Calculated properties

formula & symmetry & case & observed & functional & remark & result \\
\hline
cubic NbV$_4$Zr & F$\bar{4}$3m & - & - & HSE & - & volume 15.5 Å³ per atom \\
rhombohedral AlGa$_3$InSb$_5$ & R3m & +2% biaxial strain in the (0001) plane, other dimensions held & - & HSE & - & calculated smallest direct gap 0.268 eV \\
monoclinic Co$_2$La$_2$NiRh & C2/m & - & - & HSE12s & doubtful: it relaxed to a cell whose proportions differ from the given one's by over 8% & calculated band gap 0.00 eV \\
rhombohedral Pb$_2$S$_5$SeZn$_4$ & R3m & on the lattice of Hg2Zn4S5Se & - & HSE & without LO-TO splitting & highest zone-center phonon frequency 381 cm⁻¹ \\
Y2O2Te & I4/mmm & +1.6% uniaxial strain along [100], other dimensions held & - & SCAN0 & - & calculated band gap 2.48 eV \\
cubic Al$_8$PdPt$_3$ & Pm$\bar{3}$m & - & - & EAM (force field) & - & highest zone-centre vibration of the computed cell 296.9 cm⁻¹; energy of mixing from PdAl2 and PtAl2 in the Fm-3m structure 15.43 meV/atom \\
SrGaAlSe4 & P4/nbm & - & - & r²SCAN & - & hole mass (harmonic mean over directions) 0.738 m_e \\
orthorhombic AgNaTe & Cmme & - & - & GGA-PBEsol & - & volume 30.6 Å³ per atom \\
rhombohedral COZr$_2$ & R$\bar{3}$m & +0.5% uniaxial strain along [0001] & - & GGA-PBEsol & - & resistivity at 300 K 15.0 μΩ cm \\
tetragonal Pd$_5$Ti$_3$ & P4/mmm & +1.6% biaxial strain in the (110) plane & - & r²SCAN & - & lowest optical phonon at the zone centre (negative if imaginary) 59.80 cm⁻¹ \\
3R-MoSe2 & R3m & -2% uniaxial strain along [11-20] & - & DFT-LDA & - & lowest optical phonon at the zone centre (negative if imaginary) 168.7 cm⁻¹ \\
cubic GeTi$_7$ & Pm$\bar{3}$ & - & - & HSE & - & formation energy -0.12 eV per atom \\
stranskiite (As$_2$CuO$_8$Zn$_2$) & - & - & - & rev-vdW-DF2+U & - & net magnetic moment 0.08 μB per atom \\
α-GeTe & R3m & +1.5% shear strain between [0001] and [1-100] & - & GGA-PBEsol & - & lowest optical phonon at the zone centre (negative if imaginary) 71.60 cm⁻¹ \\
tetragonal InMg$_5$Pd & P4/mmm & - & - & PET-OMat-S (machine-learned potential) & without LO-TO splitting & highest zone-center phonon frequency 262 cm⁻¹ \\
rhombohedral N$_4$Y$_5$ & R$\bar{3}$m & - & - & rVV10 & - & density of states within about 0.2 eV of the Fermi level 0.306 states/eV per atom \\
orthorhombic ordered GaAs$_{0.8}$Sb$_{0.2}$ & Imm2 & - & - & GLLB-SC & - & calculated smallest direct gap 0.385 eV \\
rhombohedral Al$_4$BNP$_4$ & R3m & - & - & GGA-PBEsol & - & formation energy -0.43 eV per atom \\
trigonal ordered WS$_{0.75}$Se$_{1.25}$ & P3m1 & - & - & r2SCAN+D3(BJ) & - & volume 19.5 Å³ per atom \\
GaAl2As2Sb & I-4m2 & +2.25% uniaxial strain along [100] & - & PET-OMat-S (machine-learned potential) & - & energy relative to the unstrained cell 3.547 meV/atom; uniaxial stress, positive in tension 1.937 GPa \\
tetragonal Au$_4$Sc & I4/m & +2.4% uniaxial strain along [110], other dimensions held & - & LAK & - & calculated band gap 0.00 eV \\
spinel GeN$_4$Si$_2$ & - & at 5 GPa & - & GGA-PBEsol & - & lowest optical phonon at the zone centre (negative if imaginary) 262.6 cm⁻¹; mean lattice thermal conductivity at 300 K 103.2 W/(m K); mean lattice thermal conductivity at 300 K with a single isotope of each element 114.3 W/(m K) \\
orthorhombic AlGa$_2$InP$_4$ & Pmm2 & - & - & B1WC & - & energy of mixing from InGa3P4 and InAl3P4 in the Pmm2 structure 3.388 meV/atom \\
HfTi2SiC4 & P3m1 & +0.8% biaxial strain in the (0001) plane & - & r²SCAN & - & volume 13.1 Å³ per atom \\
Ag2HgSnS4 & I-42m & +1% uniaxial strain along [001], other dimensions held & unstrained Ag2HgSnS4 (wurtzite-stannite, Pmn21): band gap 1.32 eV & HSE & - & calculated smallest direct gap 1.012 eV; energy relative to the unstrained cell 0.517 meV/atom; uniaxial stress, positive in tension 0.669 GPa \\
orthorhombic GaO & Immm & +3% biaxial strain in the (001) plane & - & GFN1-xTB (tight binding) & doubtful: it relaxed to a cell whose proportions differ from the given one's by over 8% & energy relative to the unstrained cell 12.62 meV/atom; mean in-plane stress, positive in tension 4.499 GPa \\
orthorhombic O$_7$Pb$_2$Sb$_2$ & Imma & - & - & DD-RSH-CAM & - & calculated band gap 3.94 eV \\
monoclinic Ga$_2$In$_2$SSe$_3$ & Pm & -1% biaxial strain in the (001) plane & - & rVV10 & - & calculated smallest direct gap 0.359 eV \\
orthorhombic AlCuHf & Immm & on the lattice of HfCuZn & - & r2SCAN+SOC & - & density of states within about 0.2 eV of the Fermi level 0.691 states/eV per atom \\
monoclinic O$_2$Ru$_2$S$_4$Sr & C2 & +1% biaxial strain in the (001) plane & - & r2SCAN+SOC & - & volume 19.1 Å³ per atom \\
SrPtAs & P-6m2 & - & - & HSE & doubtful: it includes the strain energy of another functional's geometry & formation energy -1.15 eV per atom \\
Ba2Tl2O5 & Ima2 & +2.4% biaxial strain in the (001) plane & unstrained Ba2Tl2O5 (Pnma): volume 18.17 Å³/atom (diffraction) & GGA-PBEsol & - & volume 18.4 Å³ per atom \\